Simulation summary

We ran r2SCAN on Al₄As₆BGa [P3m1] and found that its G_Hill is 47.66 GPa, its E_Hill is 119.2 GPa, its elastic modulus C11 is 145.0 GPa, its elastic modulus C12 is 48.59 GPa and its elastic modulus C13 is 39.54 GPa.

When Al₄CN₃Ti₈ [P3̄m1] is calculated with LDA, the density of states N(E) averaged over approximately EF ± 0.4 eV is 0.440 states/eV per atom.

We ran PET-OMat-S+D3(BJ) (machine-learned potential) on HgI₂ [Cmc2₁] and found that its volume per atom is 38.9 Å^3/atom. Experiment gives HgI2 (Cmc21) a volume of 40.75 Å³/atom (diffraction).

We ran MACE-MPA-0 (machine-learned potential) on alpha-N₄Si₃ ([0001]–[112̄0] shear strain: +3.6%) and found that its strain energy Es is 5.377 meV atom⁻¹ and its τ is 4.511 GPa.

When AlPd₆Ta [P4/mmm] (uniaxially strained by +2% along [001]) is calculated with SG4, the density of states N(E) averaged over approximately EF ± 0.2 eV is 0.116 states/eV per atom, the strain energy Es is 3.651 meV atom⁻¹ and the tension-positive uniaxial stress is 4.085 GPa.

When Ba₂F₆Ni [P3̄m1] is calculated with rMGGAC, the computed band gap Eg is 4.38 eV.

We ran rev-vdW-DF2 on CGe [P3m1] ((0001) plane strained biaxially by -1%) and found that its density of states N(E) averaged over approximately EF ± 0.2 eV is 0.189 states/eV per atom, its strain energy Es is 2.415 meV atom⁻¹ and its mean biaxial stress (tension positive) is -3.033 GPa.

We ran M11 on Bi2Si3O9 [P63/m] and found that its computed Eg (direct) is 10.64 eV.

We ran r2SCAN on BrClPb [Cmmm] and found that its hole effective mass mh* harmonically averaged over directions is 1.046 mₑ.

When Ge₂Ir₂Ni [P4/mbm] (at a pressure of 5 GPa) is calculated with GAM, the density of states N(E) averaged over approximately EF ± 0.2 eV is 0.549 states/eV per atom.

When MgHg2ZnTe4 [Pmm2] is calculated with HSE06, the formation enthalpy is -0.54 eV per atom.

When Al₅Ir₆Li [Cmmm] (uniaxially strained by +1.5% along [001]) is calculated with r2SCAN, the density of states N(E) averaged over approximately EF ± 0.4 eV is 0.184 states/eV per atom and the tension-positive uniaxial stress is 4.939 GPa.

We ran HSE06 on Na4CdAs2 [R-3m] and found that its volume per atom is 28.7 Å^3/atom.

When Ga₃In₈ [C2/m] is calculated with PET-OMAD-S (machine-learned potential) (remark: doubtful: it relaxed to a cell whose proportions differ from the given one's by over 8%), the bulk modulus K is 44 GPa.

When C₃Cr₂Ta₄ [P3m1] is calculated with LDA, the volume per atom is 12.0 Å^3/atom.

We ran RS-DDH on AlF₆NiTl [P312] and found that its largest local spin magnetic moment μ_spin is 1.815 Bohr magnetons.